First-principles data

- monoclinic Cd3HgSSeTe2 (Cm), neutral selenium vacancy defect (Vac_Se), simulation box of 32 atoms: r²SCAN mean outward relaxation of the nearest neighbours around the defect -0.171 angstrom, largest atomic shift in the host crystal 2.100 angstrom
- trigonal Mo3S4Se4Ta (P3m1), neutral selenium vacancy defect (Vac_Se) (site 2 of 4), simulation box of 36 atoms: rev-vdW-DF2 mean outward relaxation of the nearest neighbours around the defect -0.011 angstrom, largest atomic shift in the host crystal 0.048 angstrom
- trigonal Mo2SSe3 (P3m1): PBE+D3(BJ) length of lattice vector a 3.244 angstrom, cell parameter along the c axis 25.12 angstrom
- tetragonal GeSi7 (P-42m), phosphorus incorporated on the silicon sublattice (P_Si) (site 3 of 3), +2.4% biaxial strain in the (001) plane, 1/28 doping: PBEsol length of lattice vector a 5.592 angstrom, cell parameter along the c axis 5.281 angstrom, ⟨dNN⟩ (dopant site, 4-fold coordination) 2.370 angstrom, ΔV/V (per-atom volumes) -1.361 %
- 1T-hafnium diselenide (P-3m1), 2D form, N = 3 layers: PBE electron affinity (EA) 5.03 eV
- trigonal MoN2Nb (P3m1): PET-MAD-S 1.6 (machine-learned potential) mean atomic volume 10.4 Å^3/atom
- trigonal PtSe4Sn (P-3m1), neutral tin self-interstitial (Sn_i), simulation box of 24 atoms: PBE+D3(BJ) electronic DOS in a window of about ±0.4 eV centered on the Fermi energy 0.343 states/eV per atom
- alpha-yttrium, (10-10) facet, 9.3 Å slab: PBEsol calculated bandgap 0.00 eV; vs measured: bulk Y (α, P63/mmc): band gap 0 eV (a metal, no gap)
- monoclinic C2Hf5N3 (C2/m), neutral carbon vacancy defect (Vac_C), simulation box of 30 atoms: PBEsol mean outward relaxation of the nearest neighbours around the defect 0.091 angstrom, largest atomic shift in the host crystal 0.101 angstrom
- tetragonal AlAs3Ga2 (I-4m2), (100) facet, 10.2 Å slab: HSEsol calculated bandgap 1.45 eV
- ilmenite nickel titanate (R-3), (0001) facet, 18.4 Å slab: PBE magnetic moment per atom 0.40 μB/atom
- orthorhombic MgS5Zn4 (Imm2), (100) facet, 7.6 Å slab: PBEsol valence band maximum below the vacuum level 6.14 eV
- monoclinic Al3As6Ga2In (Cm): PBEsol mean atomic volume 23.6 Å^3/atom
- orthorhombic AgAu2HfZr5 (Fmm2), (100) facet, 6.9 Å slab: r²SCAN vacuum work function 3.81 eV
- cobalt aluminide, (110) slab, ~8 Å thick, outermost Al replaced by Ga: PBE electronic DOS in a window of about ±0.2 eV centered on the Fermi energy 0.750 states/eV per atom
- TiTaNbC3 (P3m1), neutral N interstitial, 24-atom cell, from the pure elements: PET-OMAD-S (machine-learned potential) energy of formation 3.72 eV
- TiMoS2Se2 (P3m1), neutral Se-on-Mo antisite, 24-atom cell, from the pure elements: r²SCAN (remark: doubtful: it includes the strain energy of another functional's geometry) energy of formation 5.20 eV
- cubic cesium oxide (Fm-3m): PBEsol mean atomic volume 29.6 Å^3/atom; vs measured: Cs2O (R-3m): volume 33.10 Å³/atom (diffraction)
- Sc2Ge2SeS4 (P3m1): SCAN (remark: doubtful: it includes the strain energy of another functional's geometry) formation energy per atom -1.20 eV/atom
- monoclinic Ge6SiTaTi4 (P2): BLYP mean atomic volume 17.3 Å^3/atom
- Pb2CuTeO6 (I4/m), F substituting for O (1-fold site), 1 in 30: HSE06 calculated width of the largest electronic gap close to EF 1.903 eV, calculated gap between the highest occupied and lowest unoccupied levels 0.129 eV, net magnetic moment of the simulation cell (spin only) 4 μ_B, largest atomic spin magnetic moment 0.764 μ_B
- ZB gallium arsenide, (110) facet, 8.0 Å slab: WC valence band maximum below the vacuum level 4.98 eV; vs measured: ionisation energy 5.49 eV ((110) face, photothreshold)
- orthorhombic N2NbTa (Amm2): HSE06 calculated bandgap 0.00 eV
- AlB2-type molybdenum diboride: r²SCAN length of lattice vector a 3.024 angstrom, cell parameter along the c axis 3.314 angstrom, ρ_calc 7.435 g/cm3, average nearest-neighbor distance ⟨dNN⟩ 1.967 angstrom, minimum atomic pair distance r_min 1.746 angstrom; vs measured: a = 3.05, c = 3.113 Å (AlB2 type, high-temperature form), density 7.8 g/cm³ (hexagonal)
- monoclinic In4SSeTe2 (Pm): LDA mean atomic volume 30.7 Å^3/atom
- tetragonal AlCo2Nb (P4/mmm), neutral cobalt on the niobium site (Co_Nb), simulation box of 32 atoms: r²SCAN electronic DOS in a window of about ±0.4 eV centered on the Fermi energy 0.669 states/eV per atom
- AlGa10InSe2Te10, 2D form: PBEsol (remark: doubtful) electron affinity (EA) 3.99 eV
- hexagonal BeNaSb (P6_3/mmc), aluminum incorporated on the beryllium sublattice (Al_Be), -1.6% biaxial strain in the (0001) plane, 1/8 doping: HSE06 calculated gap between the highest occupied and lowest unoccupied levels 0.000 eV
- cubic silver oxide, (111) facet, 8.2 Å slab: PBEsol average nearest-neighbor distance ⟨dNN⟩ 2.045 angstrom, z_max − z_min of the slab's atomic positions 6.724 angstrom, minimum atomic pair distance r_min 2.017 angstrom
- tetragonal Mg4SeTe3 (P-4m2), chlorine incorporated on the selenium sublattice (Cl_Se), on 1 of 4 sublattice sites: r²SCAN length of lattice vector a 4.502 angstrom, cell parameter along the c axis 12.56 angstrom, ⟨dNN⟩ (dopant site, 4-fold coordination) 2.687 angstrom, ΔV/V (per-atom volumes) 0.500 %
- monoclinic Al3Ga4Sb7 (Cm): PBE0 calculated width of the largest electronic gap close to EF 2.215 eV, calculated gap between the highest occupied and lowest unoccupied levels 2.215 eV
- Al4P3As (R3m): PBE mean atomic volume 21.5 Å^3/atom